crystal	space group	case	theory	result	experiment
N	P63/mmc	-	r2SCAN+D3(BJ)	calculated direct gap Eg,dir 7.473 eV	N2 (Pa-3): optical gap = 8.5 eV (film, 6 K, VUV absorption)
BaVNiP2	I-4m2	(001) biaxial strain, ε = +1%	GGA-PBEsol	εzz (z normal to the (001) plane) -0.991 %	-
Ta2V4FeIr	Pm	ε = +1% along [010], all other strain components zero	r²SCAN	⟨dNN⟩ 2.469 angstrom; distance from iridium to the closest atom in its first coordination shell 2.684 angstrom; maximum first-shell Ir–neighbour separation r_max 2.777 angstrom	-
Ta3W2Nb	Cmmm	-	PET-OMat-S (machine-learned potential)	wavenumber of the lowest-lying optical phonon at the Brillouin zone centre (negative if imaginary) 99.90 1/cm	-